Compound & Symmetry & Case & Functional & Remark & Result & measured \\
\hline
monoclinic ordered InP$_{0.75}$As$_{0.25}$ & Cm & - & PBEsol & - & heat of formation -0.20 eV per atom & - \\
monoclinic Ti$_{3}$V$_{3}$C$_{2}$N$_{4}$ & C2/m & +2.4% biaxial strain in the (001) plane & GFN1-xTB (tight binding) & - & volume 8.9 Å^3/atom & - \\
trigonal Hf$_{2}$MoN$_{3}$ & P$\bar{3}$m1 & - & PET-MAD-S 1.6 (machine-learned potential) & without LO-TO splitting & maximum zone-center phonon frequency (no LO-TO splitting) 585 cm-1 & - \\
orthorhombic KLiZrS$_{3}$ & Cmcm & - & PBE & - & computed minimum direct band gap 1.591 eV & - \\
tetragonal CrAu$_{4}$ & I4/m & +0.5% uniaxial strain along [100] & PBE & - & volume 17.4 Å^3/atom & - \\
Mo$_{3}$S$_{4}$Te$_{2}$ & - & two-dimensional crystal, +1.6% uniaxial strain along a shortest lattice vector, other dimensions held & PBEsol & - & computed electronic band gap 1.33 eV & - \\
YTe$_{2}$I$_{2}$ & - & two-dimensional crystal & PBEsol & - & computed electronic band gap 1.02 eV & - \\
VN & P63/mmc & -3% biaxial strain in the (0001) plane & PET-OMat-S (machine-learned potential) & without LO-TO splitting & maximum zone-center phonon frequency (no LO-TO splitting) 680 cm-1 & - \\
monoclinic SnCdO$_{2}$ & P2$_{1}$/m & - & PBE+D3(BJ) & - & density ρ 6.381 g/cc; mean nearest-neighbour (NN) spacing 2.134 Å; lattice parameter a 5.084 Å; cell length b 3.511 Å; c lattice constant 7.793 Å; β (conventional cell) 100.2 deg & - \\
B2 YRh & Pm-3m & -2.25% uniaxial strain along [001] & PET-OMAD-S (machine-learned potential) & - & volume 19.2 Å^3/atom & unstrained YRh (Pm-3m): volume = 19.77 Å³/atom (diffraction) \\
defect chalcopyrite ZnGa$_{2}$S$_{4}$ & I$\bar{4}$ & - & PET-OMAD-S+D3(BJ) (machine-learned potential) & - & volume 19.6 Å^3/atom & - \\
orthorhombic InAuS & Cmme & - & PBE & doubtful: it relaxed to a cell whose proportions differ from the given one's by over 8% & D(E) averaged from about 0.4 eV below to about 0.4 eV above E$_{F}$ 0.209 states/eV per atom & - \\
tetragonal Sr$_{2}$AlTaO$_{6}$ & P4/mmm & +2% biaxial strain in the (001) plane & PBEsol & - & lattice parameter a 4.003 Å; c lattice constant 7.700 Å; density ρ 6.450 g/cc; mean nearest-neighbour (NN) spacing 2.088 Å; shortest Ta–X distance (X in the first shell) 1.945 Å; longest Ta bond length in the first coordination shell 2.001 Å & - \\
trigonal SrScGeH & P3m1 & on the lattice of SrAlGeH & PBEsol & - & elastic stiffness constant C$_{11}$ 116.8 GPa; elastic stiffness constant C$_{12}$ 74.54 GPa; elastic stiffness constant C$_{13}$ 69.57 GPa; elastic stiffness constant C$_{33}$ 10.43 GPa; elastic stiffness constant C$_{44}$ 38.66 GPa & - \\
A-type Y$_{2}$O$_{3}$ & P$\bar{3}$m1 & - & AM05 & - & computed minimum direct band gap 4.381 eV & Y2O3 (Ia-3): band gap = 5.6 eV (approximate) \\
SiGe & Pmma & +3.6% uniaxial strain along [001] & Tersoff (force field) & - & volume 21.6 Å^3/atom & - \\
trigonal ordered In$_{0.5}$Ga$_{0.5}$S & P$\bar{3}$m1 & -0.75% biaxial strain in the (0001) plane & PET-OMAD-S+D3(BJ) (machine-learned potential) & - & strain energy 0.899 meV atom⁻¹; average in-plane stress (σ$_{xx}$ + σ$_{yy}$)/2 (tensile > 0) -0.869 GPa & - \\
cubic La$_{2}$FeHfS$_{6}$ & Fm$\bar{3}$m & - & LDA & doubtful: the gap is so narrow that the bands may be crossed or inverted & computed electronic band gap 0.02 eV & - \\
orthorhombic AlGa$_{2}$N$_{3}$ & Imm2 & - & PBE0@PBE & - & computed electronic band gap 4.42 eV & AlGa2N3 (alloy, P63mc): band gap = 4.09 eV (film, photoluminescence peak) \\
rhombohedral NaAgClBr & R3m & - & rSCAN & - & heat of formation -1.27 eV per atom & - \\
tetragonal GdLiAl$_{3}$ & I4mm & - & MACE-MPA-0 (machine-learned potential) & - & volume 19.4 Å^3/atom & - \\
orthorhombic CsTlBrF$_{2}$ & Imm2 & - & MACE-MPA-0+D3(BJ) (machine-learned potential) & - & volume 27.8 Å^3/atom & - \\
ZnCdTe2 & P3m1 & -2.25% uniaxial strain along [11-20], other dimensions held & optB88-vdW & - & harmonic mean of the directional hole effective masses 0.206 m₀ & - \\
monoclinic Ga$_{5}$AlSb$_{6}$ & Cm & - & PET-OMat-S+D3(BJ) (machine-learned potential) & without LO-TO splitting & maximum zone-center phonon frequency (no LO-TO splitting) 323 cm-1 & - \\
tetragonal RuCoAl$_{2}$ & P4/mmm & P4/mmm order with 67% unlike pairs & PBE & - & computed electronic band gap 0.00 eV & - \\
tetragonal CuGaTi$_{2}$O$_{6}$ & P4/mmm & - & LDA & doubtful: it includes the strain energy of another functional's geometry & heat of formation -1.96 eV per atom & - \\
PtAl & P4/mmm & on the lattice of PtFe & LDA & - & D(E) averaged from about 0.4 eV below to about 0.4 eV above E$_{F}$ 0.258 states/eV per atom & - \\
trigonal Ga$_{2}$AlPAs$_{2}$ & P3m1 & - & LDA & - & lowest optical-branch frequency at the BZ center (negative for an imaginary mode) 57.85 cm-1 & - \\
tetragonal Li$_{6}$ZnO$_{4}$ & P4$_{2}$/nmc & +1.5% biaxial strain in the (001) plane, other dimensions held & PBE & without LO-TO splitting & maximum zone-center phonon frequency (no LO-TO splitting) 655 cm-1 & - \\
orthorhombic FeSbAs & Pmn2$_{1}$ & - & LDA & - & lowest optical-branch frequency at the BZ center (negative for an imaginary mode) 96.57 cm-1 & - \\
CdHgS2 & Cm & -0.5% uniaxial strain along [100] & PBEsol & doubtful: the gap is so narrow that the bands may be inverted & harmonic mean of the directional hole effective masses 0.115 m₀ & - \\
trigonal ordered Mg$_{0.25}$Cd$_{0.5}$Zn$_{0.25}$S & P3m1 & P3m1 order with 10% unlike pairs & rSCAN & doubtful: it includes the strain energy of another functional's geometry & energy relative to the P3m1 ordering with 40% unlike pairs 0.713 meV atom⁻¹ & - \\